formula & symmetry & case & observed & theory & remark & result \\
\hline
ReSTe & F-43m, cubic & - & - & DFT-r2SCAN & - & calculated min. direct gap 0.780 eV \\
Tb3Ni3Ge4 & I-43d, cubic & - & - & DFT-PBE & - & a 9.080 angstrom \\
Pd6GeSi2 & P-6, hexagonal & uniaxial [0001] strain of +2%, laterally clamped & - & DFT-PBE & - & energy difference ΔE with respect to the unstrained lattice 3.096 meV per atom; uniaxial stress (tension positive) 3.358 GPa \\
NiCoIn & P63/mmc, hexagonal & - & - & PET-OMat-S (machine-learned potential) & - & bulk elastic modulus 135 GPa \\
HYO2 & Pnma & - & - & DFT-PBE & - & harmonic mean of the directional hole effective masses 2.850 m0 \\
potassium metaniobate (KNbO3) & P4mm, tetragonal & - & volume = 12.98 Å³/atom (diffraction) & DFT-PBEsol & - & atomic volume 12.8 Å3/atom \\
TaRuO4 & P21/c & - & - & DFT (LDA) & - & magnetic moment 0.00 μB per atom \\
Pt2NiCuAl5 & P3m1 & at 4.5 GPa & - & RPBE & - & DOS near EF (about ±0.2 eV) 0.520 states/eV per atom \\
ordered In0.4Ga0.6N & R3m, rhombohedral & - & - & PET-OMat-S (machine-learned potential) & - & elastic stiffness c44 63.33 GPa \\
RuTa4 & I4/mmm, tetragonal & pressurized to 3 GPa & - & PET-OMat-S (machine-learned potential) & - & atomic volume 17.1 Å3/atom \\
B2 MgAg & Pm-3m & - & volume = 16.85 Å³/atom (diffraction) & PW91 & - & atomic volume 18.4 Å3/atom \\
ZrMoN2 & P-6m2, hexagonal & - & - & DFT-PBEsol & - & heat of formation -1.07 eV atom⁻¹ \\
SnZn3O4 & P3m1, trigonal & pressurized to 8 GPa & - & DFT (LDA) & - & atomic volume 12.1 Å3/atom \\
CuSbOS & R3m, rhombohedral & - & - & PBE+U+D3 & - & calculated min. direct gap 1.779 eV \\
BN & P-6m2 & - & optical gap = 6.04 eV (deep-UV cryogenic micro-photoluminescence of the exciton) & r2SCAN+rVV10 & - & calculated bandgap energy 4.89 eV \\
ordered Sn0.1Ge0.9 & Imm2, orthorhombic & - & - & DFT-PBEsol & - & a 4.081 angstrom; b lattice parameter 20.41 angstrom; c 5.770 angstrom; density 5.338 g/cm³; ⟨dNN⟩ 2.477 angstrom; d_min(Sn–first shell) 2.595 angstrom \\
In2GaNAs2 & P3m1, trigonal & - & - & DFT-PBEsol & - & heat of formation 0.08 eV atom⁻¹ \\
TiTaAl6 & Cmmm, orthorhombic & - & - & DFT-PBEsol & - & DOS near EF (about ±0.2 eV) 0.294 states/eV per atom \\
B2 LuAu & Pm-3m, cubic & -3% (111) biaxial strain & - & DFT-PBE & - & DOS near EF (about ±0.2 eV) 0.491 states/eV per atom; mean carrier speed at the Fermi energy 7.087 10⁵ m/s; energy difference ΔE with respect to the unstrained lattice 18.90 meV per atom; mean in-plane stress (negative in compression) -4.673 GPa \\
Fe6CoPt & P4/mmm, tetragonal & - & - & PET-OMat-S (machine-learned potential) & - & elastic stiffness c44 108.5 GPa \\
Ba2SrTi3O9 & P4/mmm, tetragonal & - & - & DFT-r2SCAN & - & a 3.970 angstrom; c 11.91 angstrom; density 5.750 g/cm³; ⟨dNN⟩ 2.139 angstrom; d_min(O–first shell) 1.935 angstrom; longest O–neighbour distance in the first coordination sphere 2.013 angstrom \\
Ga2NP & P3m1 & -1.2% biaxial strain in the (0001) plane & - & DFT-PBEsol & - & atomic volume 15.2 Å3/atom \\
lanthanum yttriate (LaYO3) & P3m1, trigonal & uniaxially strained by +1.5% along [0001] & - & PET-OMAD-S+D3(BJ) (machine-learned potential) & without LO-TO splitting & highest optical phonon frequency at Γ 472 cm-1 \\
ordered Mg0.25Cd0.25Zn0.5O & P3m1, trigonal & uniaxially strained by +1% along [11-20] & - & PET-OMAD-S (machine-learned potential) & - & atomic volume 12.9 Å3/atom \\
β-zinc pyrovanadate & - & +3% (010) biaxial strain & - & AM05+U & - & calculated min. direct gap 2.652 eV \\
ordered Sr0.5Ca0.5RuO3 & P4/mmm, tetragonal & - & - & vdW-DF-cx & doubtful & heat of formation -1.97 eV atom⁻¹ \\
Ge3CO8 & Cmmm & - & - & DFT-PBEsol & - & heat of formation -1.05 eV atom⁻¹ \\
LiPdGa2 & Fm-3m, cubic & - & - & DFT-PBEsol & without LO-TO splitting & highest optical phonon frequency at Γ 374 cm-1 \\
cubic CsSnBr3 & Pm-3m & - & - & DFT (LDA) & - & calculated min. direct gap 0.398 eV \\
TaPtS4 & C2/m, monoclinic & pressurized to 4 GPa & - & PBE+D3(BJ) & - & atomic volume 17.6 Å3/atom \\
SiSn & R-3m & - & - & DFT (LDA) & - & atomic volume 26.2 Å3/atom \\
MgMnGe & P4/nmm & - & volume = 17.21 Å³/atom (diffraction) & DFT-PBE & - & atomic volume 16.4 Å3/atom \\